YSc2N3 [Cmcm]
functional: r2SCAN+D3(BJ)
enthalpy of formation: -2.03 eV per atom

CuI [P-3m1]
functional: PET-OMat-S+D3(BJ) (machine-learned potential)
cell volume per atom: 25.0 A^3/atom
experiment: CuI (F-43m): volume = 27.74 Å³/atom (diffraction)

Ti2Cu3Si [P6_3/mmc], (10-10) facet, t_film = 8.4 Å
functional: hybrid DFT (HSE06)
remark: doubtful
E_vac − EF: 3.86 eV

Hf4NbC2N3 [Cm]
functional: hybrid DFT (HSE06)
remark: doubtful: it includes the strain energy of another functional's geometry
enthalpy of formation: -1.43 eV per atom